First-principles data

Ca6FeN5 (space group R3c) | DFT-r2SCAN | ΔHf -0.88 eV per atom
actinium sesquioxide (space group C2/m) | DFT-r2SCAN | ΔHf -3.58 eV per atom
barium iodate (space group Pa-3) | DFT-r2SCAN | ΔHf -1.04 eV per atom; vs lab value: Ba(IO3)2 (C2/c): formation enthalpy = -1027 kJ/mol, or -1.183 eV/atom (compiled standard thermochemical table)
CdHfN2 (space group P3m1) | DFT-r2SCAN | ΔHf -0.97 eV per atom
Sc2GeSb (space group Cmcm) | DFT-r2SCAN | ΔHf -0.94 eV per atom
Al2Ge3As4 (space group P-3m1) | DFT-HSE06 | ΔHf -0.07 eV per atom
CsHgGaTe3 (space group C2/c) | DFT-r2SCAN | ΔHf -0.67 eV per atom
GeSi5 (space group P-3m1) | r²SCAN+rVV10 | ΔHf 0.01 eV per atom